DFT results

crystal	symmetry	theory	volume per atom [A^3/atom]	experimental value
Cu2(OH)3Cl	P21/m	r2SCAN+rVV10	10.7	volume = 10.92 Å³/atom (diffraction)